Simulation summary

Q: What does DFT-PBEsol give for Fe2P-type Pt₂Ge (r2SCAN structure)?
A: The Fermi velocity averaged over the Fermi surface is 7.17 ×10⁵ m/s.

Q: What does harmonic transition-state theory on rev-vdW-DF2 give for the reaction Ru(CH3)(Cp)* → Ru(CH3)* + (Cp)* on Ru(0001) (remark: this method missed its lab check on barriers; DFT didn't follow the whole path)?
A: The log10(kf/s⁻¹) at 200 °C is 8.1, the log10(kf/s⁻¹) at 300 °C is 9.0, the log10(kf/s⁻¹) at 400 °C is 9.7 and the log10(k_rev/s⁻¹) at 300 °C, per site at unit coverages is 4.6.

Q: What does r2SCAN-D4/SMD//B3LYP-D4 give for the reaction Si(NH₂)₃(NHSiF₃) + H₂O → SiF₃(NH₂) + Si(OH)(NH₂)₃ in aqueous solution (undissociated molecules at 1 mol/L in pure water, no explicit solvent) (remark: checked against only a few measurements)?
A: The ΔG of reaction (25 °C) is -40.6 kJ mol⁻¹.

Q: What does RPBE//rev-vdW-DF2 give for SiH₃Cl* dissociation to SiH₃* + Cl* over Si-precovered, Si-terminated tetragonal MoSi₂(112) (16.9 adatoms/nm²) (1.24 nm² cell) (remark: not checked against measurements; the surface itself rearranges; the layer rearranges into a lower form than its reference; the layer has a lower arrangement that the search missed)?
A: The ΔE_rxn (species adsorbed separately) is -1.53 eV.

Q: What does DFT-r2SCAN give for a Zn atom (bonded to 4 O; 3.93 Å from the defect) at interstitial H (charge -1; as a hydroxyl; nearest metals Ga at 2.5 Å, Ga at 2.6 Å, Ga at 2.6 Å, Ga at 2.6 Å and In at 2.6 Å) in amorphous multicomponent oxide with In, Ga and Zn cations in a mole ratio of 1:2:1 (remark: not checked against measurements; a learned potential made the glass; metals trap two of the electrons, and in HSE06 such forms are almost never as stable as charge +1; without the cell's charged background, about 0.2 eV higher per unit of positive charge; with the core hole its sign may differ)?
A: The initial-state chemical shift of the Zn 1s binding energy from its mean in the defect-free film is -0.12 eV and the initial-state Zn 1s core-level shift (CLS) from the same atom's binding energy in the pristine structure is 0.09 eV.

Task: estimate the scalar-relativistic LDA result for an isolated pair of neutral V and Ga atoms (lowest electronic state found, spin-unrestricted) (remark: unlike r2SCAN's).
Answer: twice the total spin projection (2S_z) at 0.25 Å 0.00 and twice the total spin projection (2S_z) at 1.6 Å 2

Task: estimate the DFT-r2SCAN result for a neutral Ta vacancy in cubic tantalum carbide [Fm3̄m] (removed Ta referred to the pure element) (remark: not checked against measurements).
Answer: E_form 3.4 eV

Task: estimate the r2SCAN on r2SCAN+rVV10 geometries result for the reaction Si-N + HF → Si-F + H-N of one molecule with one Si-N bond in amorphous Si4O5N2 (at one 1.84 Å bond picked for a low product, with the attacked Si bonded to 3 O and 1 N, and the leaving N to 3 Si at angles of 110° and 142° to the bond) (remark: barely checked against measurements; a learned potential made the glass; probably about 0.2 eV too low, to judge by coupled cluster on molecules).
Answer: transition state energy ETS (referenced to the free gas and pristine glass) 0.35 eV and activation energy relative to the molecule's lowest-energy state next to the bond 0.32 eV

Task: estimate the r2SCAN + T-matrix and Boltzmann transport result for a Ba substitutional on Mg in cubic magnesium oxide [Fm3̄m] (neutral) (remark: this method missed its lab check).
Answer: κ_lat(300 K) at a defect concentration of 1×10¹⁷ cm⁻³ 53.7 W m-1 K-1, κ_lat(300 K) at a defect concentration of 1×10¹⁸ cm⁻³ 53.2 W m-1 K-1, κ_lat(300 K) at a defect concentration of 1×10¹⁹ cm⁻³ 49.4 W m-1 K-1, kph (300 K, defect conc. 1e20 cm⁻³) 33.9 W m-1 K-1 and lattice thermal conductivity (LTC) with 1 × 10^21 defects/cm^3 at T = 300 K 12.8 W m-1 K-1

Task: estimate the transition-state theory on r2SCAN+rVV10 result for the reaction Ru(tmm)(CO)3 → Ru(tmm)(CO)2* + CO (Ru(tmm)(CO)3 = tricarbonyl(trimethylenemethane)ruthenium) at a full inhibitor layer of butanethiol (bound by BuSH + OH* → C4H9S* + H2O; 3.0 per nm²), less one molecule per cell, on hydroxylated monoclinic ZrO₂(1̄11) facet bearing 4.5 bridging OH groups per square nanometer (1.33 nm² cell, gas at 10 Pa) (remark: not checked against measurements; from a constrained structure, not a true saddle; the constraint may raise the top; with estimated vibrations).
Answer: log10 A (s⁻¹), reaction from the adsorbed state, 250 °C 13.4 and common logarithm of the forward reaction rate coefficient (per second, from the adsorbed state) at 250 °C -5.4

Q: What does RPBE-D3//r2SCAN+rVV10 give for atomic Cl adsorbed on fluorinated α-Al2O3(0001), with 5.1 terminal F and 5.1 bridging F per nm² (coverage 0.73 per nm²) (remark: not checked against measurements)?
A: The E_ads (negative for stable adsorption) is -0.41 eV and the Ead referenced to 0.5 Cl₂ is 0.89 eV.

Q: What does transition-state theory on rev-vdW-DF2//r2SCAN+rVV10 give for the reaction MoO2Cl2 → MoO2Cl2* (between the inhibitors) at a full inhibitor layer of butanoic acid (bound by nPrCOOH → C4H7O* + O* + ½ H2; 3.9 per nm²) on bare Mo(110) (1.54 nm² cell, gas at 10 Pa) (remark: not checked against measurements; a lower path may exist; from a constrained structure, not a true saddle; the inhibitors move aside, over an unknown barrier; the top may be a constrained point on the way into the layer; with estimated vibrations)?
A: The log10 of the site-normalised net rate (s⁻¹) at 250 °C, parallel reactions not considered is -0.3, the log10 of the site-normalised net rate (s⁻¹) at 400 °C, parallel reactions not considered is -1.4 and the log10 of the site-normalised net rate (s⁻¹) at 550 °C, parallel reactions not considered is -3.7.

Q: What does ωB97M-V/SMD//B3LYP-D4 give for the aqueous cleavage of the Ga-O bond of Ga(OH)2(H2O)-OGa(OH)2(H2O) (a cluster model of Ga2O3) by HO2⁻ (keeping its O-O bond) (3 further explicit waters, etchant at 1 mol/L, a path on which the metal first binds the new group) (remark: this method missed its lab check; the metal has fewer neighbors than in many solids, so may react far more easily than its film; the metal may hold too few waters; ωB97M-V's barriers on metals are below measured ones; forms with a further bridge, which can be much lower, were left out)?
A: The gas-phase electronic component of the free-energy barrier at 25 °C is 49.8 kJ mol⁻¹, the continuum solvation component of the Gibbs free energy barrier at 25 °C is -9.2 kJ mol⁻¹, the ΔZPVE term in ΔG‡ (25 °C) is 0.3 kJ mol⁻¹, the thermal enthalpy term ΔH‡_therm of the Gibbs energy of activation at 25 °C is -1.3 kJ mol⁻¹ and the entropic contribution (−TΔS‡) to the Gibbs free energy of activation at 25 °C is 2.4 kJ mol⁻¹.

Task: estimate the PBE0-D3(BJ)//ωB97X-D3(BJ) result for gaseous RhCl(CO)2 (name: dicarbonylchlororhodium) (remark: not checked against measurements).
Answer: vertical ionization energy 9.49 eV, adiabatic ionisation energy 9.31 eV, EA (vertical) 1.77 eV, AEA 2.25 eV and vertical electron detachment energy of the anion 2.79 eV

Q: What does scalar-relativistic Hartree-Fock give for a single gas-phase pair of neutral Cr and Rh atoms (lowest electronic state found, relative to the separate atoms) (remark: not checked against measurements)?
A: The interaction energy ΔE_int at 0.6 Å is 991.2 eV, the interaction energy ΔE_int at 0.7 Å is 541.5 eV, the interaction energy ΔE_int at 0.8 Å is 306.9 eV, the interaction energy ΔE_int at 0.9 Å is 181.7 eV, the interaction energy ΔE_int at 1 Å is 110.8 eV and the interaction energy ΔE_int at 1.1 Å is 68.47 eV.

Task: estimate the RPBE ΔSCF on r2SCAN+rVV10 geometries result for a Si atom (in Cl3Si; bonded to 3 Cl, and to Si of the surface) of reacted SiCl4 (split into Cl3Si (on Ni and Si) and Cl (on Si)) on bare NiSi(010), in the setting Pnma, whose b is the shortest axis (coverage 0.89 per nm²) (remark: not checked against measurements; the thin slab distorts; the surface is metastable, as it has a lower form; other products may be lower).
Answer: Si 2p3/2 binding energy shift relative to Si bonded to 4 Cl in gas-phase SiCl₄, with the work function of the adsorbate-free surface added -3.53 eV

Q: What does ωB97M-V/SMD//B3LYP-D4 with no outer waters give for aqueous [Co(S2O3)(H2O)5] (octahedral, quartet, ligand bound by 1 S; ligand, in any protonation state: thiosulfate)?
A: The WBI between Co and the ligand's donor S is 0.33, the lowest Co–OH2 Wiberg bond index is 0.14 and the WBI_max(Co–OH₂) is 0.16.

Experiment gives the (210) surface of W (Im-3m) a work function of 4.38 eV ((210) face).
Task: estimate the r2SCAN+rVV10 on rescaled PBEsol geometries result for the (210) face of cubic tungsten [Im3̄m] (unreconstructed, vicinal to (110)) (remark: not checked against measurements).
Answer: WF 4.4 eV

Task: estimate the DFT-r2SCAN result for Sc substituting for Al at the asymmetric 35.4° grain boundary (1 -4 1)/(-11 -4 5) (Σ27) in L12 Al3Sc (lowest arrangement found, 3.76 antisite atoms per nm²) (remark: not checked against measurements).
Answer: segregation energy averaged over the antisite atoms (from a substitutional site in bulk Al₃Sc, negative = favourable) -1.30 eV

Task: estimate the transition-state theory on rev-vdW-DF2//r2SCAN+rVV10 result for the etch step (*Si)(*SiH)SiF2 + HF(g) → (*SiH)SiF3 + *SiH (HF breaking the Si-Si back bond; once the site has reacted with 1 HF) on Si(110) with a monolayer of H (one on each outermost Si atom) (1.25 nm² cell) (remark: r2SCAN+rVV10 missed its lab check on barriers; a higher saddle may lie on the way).
Answer: log₁₀[r(1 Torr, 25 °C)/s⁻¹] for reaction from the gas phase (r per free site) -13.0, log₁₀[r(1 Torr, 250 °C)/s⁻¹] for reaction from the gas phase (r per free site) -6.3, log₁₀[r(1 Torr, 600 °C)/s⁻¹] for reaction from the gas phase (r per free site) -2.6, log10(k/s⁻¹) for barrier crossing from the adsorbed state at 25 °C -7.7 and log10(k/s⁻¹) for barrier crossing from the adsorbed state at 250 °C 0.6

Task: estimate the RPBE on r2SCAN geometries result for Pt migration by the vacancy mechanism in TiSi2 [Fddd] (on Si's site, paired with a vacancy of Si, axes a < b < c) (remark: not checked against measurements; an upper bound; activation energies built on it missed their lab check).
Answer: migration barrier Em (∥ [11̄0]) 1.16 eV, upper bound on the migration barrier for three-dimensional diffusion 1.24 eV and highest transition-state energy among the impurity hops, referenced to the ground-state impurity–vacancy complex 0.80 eV

Task: estimate the binary-encounter-Bethe (BEB) theory on Hartree-Fock orbitals with an ωB97M-V threshold result for gaseous TiCl4(NH3) (name: amminetetrachlorotitanium) (remark: not checked against measurements; Hartree-Fock's electronic state may differ from DFT's).
Answer: total ionisation cross section σ_ion for 100 eV electrons 17.5 Å², total ionisation cross section σ_ion for 200 eV electrons 13.8 Å², total ionisation cross section σ_ion for 500 eV electrons 8.05 Å² and total ionisation cross section σ_ion for 1000 eV electrons 4.86 Å²

Task: estimate the rev-vdW-DF2 result for Al(CH3CH(CH2)CH3)(CH3CH(CH3)O) adsorbed on Al-terminated Al3Ti(110).
Answer: shortest Al–Ti bond length between adsorbate and surface 2.72 Å, shortest bond from adsorbate Al to surface Al 2.82 Å, shortest O–Al bond length between adsorbate and surface 1.89 Å, intra-adsorbate Al–C bond length 2.00 Å, longest carbon-carbon bond length in the adsorbate 1.54 Å and intra-adsorbate Al–O bond length 1.88 Å

Q: What does r2SCAN+rVV10 give for 1,3-dimethylimidazol-2-ylidene adsorbed on amorphous SiO2 with 2.1 OSiMe3 and 2.1 OH per nm² (coverage 0.69 per nm², reacted: C5H9N2 (with H from the surface, unbound)) (remark: not checked against measurements; one small patch, and a learned potential made the glass; the surface is metastable, as it has a lower form; other products may be lower)?
A: The reaction energy for chemisorption from the gas, with reaction at the surface (negative = exothermic) is -1.65 eV.

Q: What does ωB97M-V//ωB97X-D3(BJ) give for gaseous CoO(OH)2⁺ (rearranged, cation of: dihydroxooxocobalt) (remark: spin-contaminated)?
A: The ground-state multiplicity is 3.

Task: estimate the B3LYP-D4/C-PCM result for the aqueous cleavage of the Si-N bond of Si(NHSiH3)2F-NHSiH3 (a cluster model of silicon nitride) by H2O2 (keeping its O-O bond) (3 further explicit waters, etchant at 1 mol/L, associative path) (remark: this method missed its lab check; ωB97M-V's Si-N barriers are far below those from measured etch rates).
Answer: free energy rise between the two structures that determine the ωB97M-V barrier (25 °C) 74.6 kJ mol⁻¹

Q: What does HSE06 on r2SCAN geometries give for crystalline SiGe (F-43m) containing 6.25 Sn_Ge impurities per hundred Ge sites (1.5×10²¹ cm⁻³) (ordered alloy, periodic array of neutral dopants, at the undoped r2SCAN lattice, no spin-orbit coupling) (remark: not checked against measurements)?
A: The conduction valley offset ΔEL from the band edge (undoped host) is 0.426 eV and the shift of the L-point conduction band valley relative to EC after doping is 0.053 eV.

Task: estimate the harmonic transition-state theory on r2SCAN+rVV10//rev-vdW-DF2 result for the reaction Al(CH3)3* → Al(CH3)2* + CH3* on Al-terminated θ-CuAl2(001) precovered with 5.5 Cl per nm² (1.46 nm² cell) (remark: the same calculation in rev-vdW-DF2 missed its lab check on clean surfaces' barriers; the surface itself rearranges; the layer rearranges into a higher form than its reference, and a lower one may exist; may be too fast, as any rise to the separated fragments isn't counted).
Answer: log10(kf/s⁻¹) at 200 °C 2.9, log10(kf/s⁻¹) at 300 °C 4.5, log10(kf/s⁻¹) at 400 °C 5.5 and log10(sr) at 300 °C, with sr the reactive sticking coefficient without blocking by the layer -5.8

Task: estimate the transition-state theory on rev-vdW-DF2//r2SCAN+rVV10 result for the reaction Hf(NEtMe)4 → HfC12H32N4* (in which the surface's N-Si bond parts; Hf(NEtMe)4 = tetrakis(ethylmethylamido)hafnium) on amorphous Si₃N₄ with 4.3×10¹⁴ cm⁻² NH₂ and 4.3×10¹⁴ cm⁻² NH (2.33 nm² cell, gas at 10 Pa) (remark: this method missed its lab check on sticking probabilities; its edge-sharing tetrahedra may be unusually reactive; one patch of a glass that a learned potential made; other bonds change too; the slab has a lower form; with estimated vibrations).
Answer: common logarithm of the forward reaction rate coefficient (per second, from the adsorbed state) at 250 °C -0.4

Q: What does HSE06 on r2SCAN geometries give for a Zn atom (neighbours O at 1.91, 1.98 and 2.05 Å; nearest metal In at 3.00 Å; 2.16 Å from the defect) at an O vacancy holding one H (charge 0; as H on metal; the missing O was bonded to 1 In and 2 Zn; nearest metals In at 1.6 Å, Zn at 2.2 Å, Zn at 2.4 Å, Zn at 3.1 Å and Ga at 3.4 Å) in amorphous multicomponent oxide with In, Ga and Zn cations in a mole ratio of 1:1:2 (remark: a learned potential made the glass; it may ionize in a larger cell; this form is never the stable one in HSE06)?
A: The s-orbital spin population in the atom's PAW sphere is 0.022 electrons, the np↑ − np↓ within the atomic PAW sphere is 0.021 electrons and the d component of the site-projected spin magnetisation (PAW sphere) is 0.010 electrons.

Q: What does RPBE give for Co on Ni's site in Ni [Fm-3m] (remark: this method missed its lab check)?
A: The hydrostatic strain-induced shift in formation energy at ΔV/V = -1.5% is 0 meV, the hydrostatic strain-induced shift in formation energy at ΔV/V = +1.5% is 1 meV, the change in defect formation energy at -2% biaxial strain in the (111) plane is 2 meV, the change in defect formation energy at +2% biaxial strain in the (111) plane is 4 meV, the strain-induced shift in formation energy, uniaxial stress along [100], ε = -1% is 0 meV and the strain-induced shift in formation energy, uniaxial stress along [100], ε = +1% is 0 meV.

Q: What does r2SCAN+rVV10 give for the short-circuited TiN(111)/wz-Al₀.₆₇Sc₀.₃₃N(0001)/TiN(111) heterostructure with each electrode terminated by its N plane (8 cation planes thick, ordered alloy with zigzag chains of the rarer cation, rock-salt TiN strained to fit the film, abrupt single-domain model) (remark: not checked against measurements; the electrode is strained by up to 5.6%)?
A: The Pz(film center)/Pz(bulk) is 100 %.